The (11-20) surface of CaZnO2 (R-3m) (6.4 Å film) was studied in GGA-PBEsol, where its computed min. direct gap equals 1.540 eV.
the quartz-type germanium dioxide(0001) surface (film thickness 9.5 Å) was studied in PBE0@PBE, where its computed min. direct gap equals 6.005 eV. In experiments on bulk GeO2 (hexagonal, quartz type, P3121), the band gap is 6.6 eV.
the HInO2(100) surface (Pmn2_1) (film thickness 9.9 Å) was studied in HSE06@PBE, where its computed min. direct gap equals 3.407 eV. When HInO2 (Pmn21) is measured, the optical gap is 3.7 eV (at an unstated temperature, by diffuse reflectance, on a powder).
The (001) surface of diamond cubic Si (Fd-3m) (8.2 Å film, hydrogen-capped) was studied in r²SCAN, where its computed min. direct gap equals 1.720 eV. As measured, Si (Fd-3m) has a smallest direct gap of 3.29 eV (at 300 K, by electroreflectance, on a single crystal).